Calculated properties

rhombohedral SnSi6Ge7 (R3), (0001) plane strained biaxially by -0.8%
functional: GFN1-xTB (tight binding)
hole effective mass (harmonic mean over directions): 0.184 m_e
energy difference ΔE with respect to the unstrained lattice: 1.480 meV/atom
direction-averaged in-plane stress σip (positive for tension): -1.256 GPa

cubic Ni2PdSn (F-43m)
functional: MACE-MPA-0 (machine-learned potential)
single-crystal elastic constant C11: 135.3 GPa
single-crystal elastic constant C12: 161.8 GPa
single-crystal elastic constant C44: 66.59 GPa

orthorhombic LaPdInGa (Cmmm)
functional: vdW-DF
remark: doubtful: it relaxed to a cell whose proportions differ from the given one's by over 8%
E_form: -0.7 eV per atom

orthorhombic sodium tetrafluoroborate
functional: DFT-LDA
E_form: -3.2 eV per atom
lab value: formation enthalpy -1845 kJ/mol (298 K, Kubaschewski's thermochemical tables)

BiSbSe2Te, freestanding sheet
functional: MACE-MPA-0+D3(BJ) (machine-learned potential)
average in-plane Young's modulus of the sheet: 44.20 N/m

monoclinic In2Al2P3Bi (Pm)
functional: GGA-PBEsol
E_form: -0.1 eV per atom

tetragonal K2LiBiCl6 (P4/mmm)
functional: revPBE
hole effective mass (harmonic mean over directions): 0.222 m_e

TaW (Cmmm), -1.5% uniaxial strain along [001]
functional: GGA-PBE
largest Ta–ligand distance in the first coordination shell: 2.835 Å
average transverse strain: 0.585 %

monoclinic Ag2Cu3InSn2 (Pm), +2% [010] uniaxial strain, lateral dimensions fixed
functional: MACE-MPA-0 (machine-learned potential)
energy difference ΔE with respect to the unstrained lattice: 1.985 meV/atom
tension-positive uniaxial stress: 1.652 GPa

TaNbCN (P3m1)
functional: GGA-PBE
frequency of the lowest Γ-point optical mode (negative values denote imaginary frequencies): 141.5 cm^-1

SnSiGe2 (P3m1), +1.5% biaxial strain in the (0001) plane, other dimensions held
functional: GGA-PBEsol
computed energy gap: 0.0 eV

rhombohedral LaBiGa2O6 (R32)
functional: GGA-PBE
electron effective mass: 0.41 m_e

fluorite cadmium fluoride (Fm-3m), under an applied pressure of 1.5 GPa
functional: r²SCAN
computed energy gap: 3.8 eV
lab value: CdF2 (Fm-3m) at ambient pressure: band gap 8.0 eV (approximate value)

rhombohedral Mo6SbS8 (R-3)
functional: DFT-LDA
average volume per atom: 17 Å³ per atom

monoclinic Ni3Ag2CuSn2 (Pm), (010) plane strained biaxially by +1.5%
functional: GGA-PBEsol
average volume per atom: 15 Å³ per atom

orthorhombic tridymite (silica) (C222_1), (001) plane strained biaxially by +1.5%
functional: GGA-PBEsol
largest Si–ligand distance in the first coordination shell: 1.621 Å
strain perpendicular to the (001) plane: 0.150 %

MnP-type nickel germanide, +2.4% [100] uniaxial strain, lateral dimensions fixed
functional: MACE-MPA-0 (machine-learned potential)
energy difference ΔE with respect to the unstrained lattice: 4.656 meV/atom
tension-positive uniaxial stress: 4.405 GPa

Co (Fm-3m)
functional: RPBE
K0: 187 GPa
lab value: bulk modulus 182 GPa (300 K)

buetschliite (K2CaC2O6), (0001) plane strained biaxially by +3%
functional: PBEsol+D3
computed energy gap: 4.2 eV

trigonal Ga2InN2As (P3m1), under an applied pressure of 6 GPa
functional: SevenNet-l3i5 (machine-learned potential)
average volume per atom: 15 Å³ per atom

cubic CuRh2O4, under an applied pressure of 9 GPa
functional: GGA-PBEsol
remark: doubtful: the average over energy may be far from the value at the Fermi level itself, and can even change the other way
mean density of states in a window of roughly ±0.4 eV centred on EF: 0.635 states/eV per atom
spin polarisation of the electronic states near the Fermi level: -25.53 %

Cs2TiBr3I3 (R3m)
functional: SevenNet-l3i5 (machine-learned potential)
frequency of the lowest Γ-point optical mode (negative values denote imaginary frequencies): 19.32 cm^-1

trigonal Sn2Si6CGe7 (P3m1)
functional: PET-OMat-S (machine-learned potential)
frequency of the lowest Γ-point optical mode (negative values denote imaginary frequencies): 18.11 cm^-1

Al4Te2SeS (P3m1), at 4 GPa
functional: r2SCAN+D4
remark: without LO-TO splitting
highest optical phonon frequency at Γ: 485 cm^-1

Mn3Ir (P63/mmc), +1.5% uniaxial strain along [1-100]
functional: SevenNet-0 (machine-learned potential)
energy difference ΔE with respect to the unstrained lattice: -0.113 meV/atom
tension-positive uniaxial stress: 0.143 GPa

trigonal MgCdZnO3 (P3m1)
functional: GGA-PBEsol
frequency of the lowest Γ-point optical mode (negative values denote imaginary frequencies): 50.25 cm^-1

orthorhombic magnesium metasilicate (MgSiO3) (Pbcn), (001) plane strained biaxially by -1.2%
functional: DFT-LDA
a-axis lattice constant: 9.098 Å
b-axis length: 8.517 Å
c-axis lattice parameter: 5.322 Å
density: 3.234 g/cc
mean nearest-neighbour distance: 1.686 Å
minimum first-shell coordination distance d_min of Si: 1.589 Å
lab value: MgSiO3 (Pbcn): a = 9.25, b = 8.74, c = 5.32 Å (diffraction, on the paper's own axes); unstrained MgSiO3 (protoenstatite, Pbcn): density 3.101 g/cm³ (X-ray density)

tetragonal yttrium tantalate (YTaO4) (P-4m2)
functional: GW (G0W0@PBE)
computed minimum vertical band gap: 4.238 eV
lab value: YTaO4 (C2/c): optical gap 5.0 eV (single crystal, absorption edge from Tauc plots of polarized transmittance)

orthorhombic Cd5S4Se (Imm2)
functional: GGA-PBEsol
E_form: -0.6 eV per atom

rock-salt CaO (Fm-3m)
functional: revPBE+D3(BJ)
single-crystal elastic constant C44: 74.20 GPa
lab value: C44 81 GPa (single crystal, single-crystal ultrasonics)

Sr2ZrHfO6 (Amm2), at 2 GPa
functional: PET-OMat-S (machine-learned potential)
average volume per atom: 14 Å³ per atom

2H-gallium phosphide
functional: HSE06@PBE
computed energy gap: 2.2 eV
lab value: GaP (P63mc): band gap 2.19 eV (nanostructure, film, 10 K, photoluminescence excitation)